First-principles data

AgAu8Cu6 (space group R-3) by PET-MAD-S 1.6 (machine-learned potential) => mean atomic volume 16.4 A^3/atom
Pt3TaTeSe7, sheet by hybrid DFT (HSE06) (remark: doubtful) => work function Φ 4.65 eV
ZrPtSi (space group Pnma) by PET-OMat-S (machine-learned potential) => mean atomic volume 16.5 A^3/atom; vs measured: volume 16.17 Å³/atom (295 K, diffraction)
ordered ZrSnS2.5Se1.5 (space group P3m1), As at the S position (site 4 of 5), on 1 of 20 sublattice sites by rSCAN => total magnetic moment per cell 1 μB, maximum site-projected spin moment 0.272 μB
TaCuZn2 (space group P4mm), In at the Zn position (next to 4 Ta and 8 Zn), on 1 of 16 sublattice sites by hybrid DFT (HSE06) => density of electronic states g(E) within roughly 0.4 eV on either side of the Fermi level 0.302 states/eV per atom
ordered NaTaSe1.5Te0.5 (space group Cm) by DFT (PBEsol) (remark: doubtful) => directional harmonic mean hole mass ⟨1/m_h*⟩⁻¹ 0.762 m_e
Ba5Ga2Sb (space group Fmmm), K at the Ba position (4-fold site), on 1 of 20 sublattice sites by SOGGA => density of electronic states g(E) within roughly 0.4 eV on either side of the Fermi level 0.964 states/eV per atom
Mo5S7SeTe2 (space group Cm), sheet, 2 layers by rVV10 => calculated band gap E_g 0.97 eV